Simulation summary

| crystal | space group | functional | result | measured |
|---|---|---|---|---|
| Ba2InO6Ta | Fm-3m, no. 225 | hybrid DFT (HSE06) | theoretical min. direct gap 5.96 eV | - |
| anti-Ruddlesden–Popper Bi2Ca4O | - | hybrid DFT (HSE06) | theoretical min. direct gap 1.73 eV | - |
| Ag2CaSe2 | P-3m1, no. 164 | hybrid DFT (HSE06) | theoretical min. direct gap 1.49 eV; theoretical band gap in the presence of spin-orbit coupling 1.38 eV | - |
| Rb2S3Si | C2/m, no. 12 | hybrid DFT (HSE06) | theoretical min. direct gap 4.00 eV | - |
| PPdS | Pbcn, no. 60 | hybrid DFT (HSE06) | theoretical min. direct gap 1.97 eV; theoretical band gap in the presence of spin-orbit coupling 1.81 eV | optical gap 1.38 eV (single crystal, 298 K, optical transmission), band gap 1.45 eV |
| Al4SbAs3 | P-43m | hybrid DFT (HSE06) | theoretical min. direct gap 1.36 eV | - |
| Cs2O13V5 | I4mm, no. 107 | hybrid DFT (HSE06) | theoretical min. direct gap 2.48 eV | - |
| Al2O5Pb | Cmcm, no. 63 | hybrid DFT (HSE06) | theoretical min. direct gap 3.28 eV | - |